{"formula": "orthorhombic ordered Cd0.375Hg0.375Zn0.25Se", "sg": "No. 35", "case": "ε_biax = +0.8% in the (001) plane", "xc": "r²SCAN", "remark": "without LO-TO splitting", "maximum zone-center phonon frequency (no LO-TO splitting) [cm⁻¹]": 206}
{"formula": "trigonal LiCuCl2", "sg": "No. 156", "xc": "PBE", "remark": "without LO-TO splitting", "maximum zone-center phonon frequency (no LO-TO splitting) [cm⁻¹]": 327}
{"formula": "trigonal LaYGa2O6", "sg": "No. 164", "case": "lattice fixed to that of LaYLu2O6", "xc": "PBE", "remark": "without LO-TO splitting", "maximum zone-center phonon frequency (no LO-TO splitting) [cm⁻¹]": 503}
{"formula": "rhombohedral ordered AlAs0.5Sb0.5", "sg": "No. 160", "case": "ε_biax = +1.6% in the (0001) plane", "xc": "PBE", "remark": "without LO-TO splitting", "maximum zone-center phonon frequency (no LO-TO splitting) [cm⁻¹]": 341}
{"formula": "orthorhombic PtMnO4", "sg": "No. 65", "xc": "PET-OMat-S (machine-learned potential)", "remark": "without LO-TO splitting", "maximum zone-center phonon frequency (no LO-TO splitting) [cm⁻¹]": 644}
{"formula": "CsCl-type SiRu", "sg": "Pm-3m", "xc": "r²SCAN", "remark": "without LO-TO splitting", "maximum zone-center phonon frequency (no LO-TO splitting) [cm⁻¹]": 230}
{"formula": "MgCdS2", "sg": "R-3m", "case": "-1.5% biaxial strain in the (0001) plane", "xc": "PBE", "remark": "without LO-TO splitting", "maximum zone-center phonon frequency (no LO-TO splitting) [cm⁻¹]": 280}
{"formula": "rhombohedral Li2TaSbO6", "sg": "No. 148", "xc": "PBEsol", "remark": "without LO-TO splitting", "maximum zone-center phonon frequency (no LO-TO splitting) [cm⁻¹]": 849}
{"formula": "tetragonal WCrO6", "sg": "No. 123", "xc": "revPBE", "remark": "without LO-TO splitting", "maximum zone-center phonon frequency (no LO-TO splitting) [cm⁻¹]": 836}
{"formula": "rhombohedral CuSbTe2 (copper antimony ditelluride)", "sg": "No. 160", "xc": "PET-OMAD-S (machine-learned potential)", "remark": "without LO-TO splitting", "maximum zone-center phonon frequency (no LO-TO splitting) [cm⁻¹]": 214}
{"formula": "hexagonal ordered InGa0.5Al0.5O3", "sg": "No. 187", "case": "-1.6% uniaxial strain parallel to [0001]", "xc": "PBE", "remark": "without LO-TO splitting", "maximum zone-center phonon frequency (no LO-TO splitting) [cm⁻¹]": 722}
{"formula": "tetragonal PtCuAl4", "sg": "No. 123", "xc": "MACE-MPA-0 (machine-learned potential)", "remark": "without LO-TO splitting", "maximum zone-center phonon frequency (no LO-TO splitting) [cm⁻¹]": 335}
{"formula": "CuPt-ordered GaP0.5As0.5", "xc": "PET-OMat-S+D3(BJ) (machine-learned potential)", "remark": "without LO-TO splitting", "maximum zone-center phonon frequency (no LO-TO splitting) [cm⁻¹]": 353}
{"formula": "cubic ordered Sc0.25Al0.75N", "sg": "No. 221", "case": "under 8 GPa pressure", "xc": "PW91", "remark": "without LO-TO splitting", "maximum zone-center phonon frequency (no LO-TO splitting) [cm⁻¹]": 727}
{"formula": "TiN (titanium nitride)", "case": "(001) plane strained biaxially by +1.5%, remaining dimensions unchanged", "xc": "PET-OMAD-S (machine-learned potential)", "remark": "without LO-TO splitting", "maximum zone-center phonon frequency (no LO-TO splitting) [cm⁻¹]": 532}
{"formula": "trigonal Se", "sg": "P3221", "xc": "LDA", "remark": "doubtful: it relaxed to a cell whose proportions differ from the given one's by over 8%; without LO-TO splitting", "maximum zone-center phonon frequency (no LO-TO splitting) [cm⁻¹]": 198, "experiment": "highest zone-centre phonon = 237 cm⁻¹ (trigonal, A1 mode, Raman scattering)"}
{"formula": "tetragonal NaSr2SiI", "sg": "No. 99", "case": "shear strain of +2.25% between the [100] and [001] directions", "xc": "PBEsol", "remark": "without LO-TO splitting", "maximum zone-center phonon frequency (no LO-TO splitting) [cm⁻¹]": 278}
{"formula": "LuScTa2O8", "sg": "C2", "xc": "PBE", "remark": "without LO-TO splitting", "maximum zone-center phonon frequency (no LO-TO splitting) [cm⁻¹]": 791}
{"formula": "orthorhombic In3Al2N2Sb3", "sg": "No. 44", "xc": "PET-OMAD-S (machine-learned potential)", "remark": "without LO-TO splitting", "maximum zone-center phonon frequency (no LO-TO splitting) [cm⁻¹]": 469}
{"formula": "tetragonal ordered CdS0.4Se0.4Te0.2", "sg": "No. 119", "xc": "PET-OMAD-S+D3(BJ) (machine-learned potential)", "remark": "without LO-TO splitting", "maximum zone-center phonon frequency (no LO-TO splitting) [cm⁻¹]": 278}
{"formula": "rhombohedral aluminum carbide", "case": "(0001) plane strained biaxially by +3%, remaining dimensions unchanged", "xc": "CHGNet 0.3.0 (machine-learned potential)", "remark": "without LO-TO splitting", "maximum zone-center phonon frequency (no LO-TO splitting) [cm⁻¹]": 679, "experiment": "Al4C3 (R-3m): highest zone-centre phonon = 864 cm⁻¹ (the highest of six Raman-active modes, at room temperature, by Raman spectroscopy, on a powder)"}
{"formula": "rhombohedral Al2O3 (alumina)", "sg": "No. 160", "case": "ε_biax = +0.75% in the (0001) plane", "xc": "SevenNet-l3i5 (machine-learned potential)", "remark": "without LO-TO splitting", "maximum zone-center phonon frequency (no LO-TO splitting) [cm⁻¹]": 785, "experiment": "unstrained Al2O3 (corundum, R-3c): highest zone-centre phonon = 751 cm⁻¹ (ceramic, Raman backscattering)"}
{"formula": "triclinic LaMnCuIr2As12", "sg": "No. 2", "xc": "SevenNet-0 (machine-learned potential)", "remark": "without LO-TO splitting", "maximum zone-center phonon frequency (no LO-TO splitting) [cm⁻¹]": 242}
{"formula": "cubic MoIrSi", "sg": "No. 216", "xc": "PBE", "remark": "without LO-TO splitting", "maximum zone-center phonon frequency (no LO-TO splitting) [cm⁻¹]": 284}